OsC4O4Cl2 (C2/c): theory against experiment

Volume
- calculated, r2SCAN+rVV10: 17.17 Å³/atom
- measured: 17.95 Å³/atom (diffraction)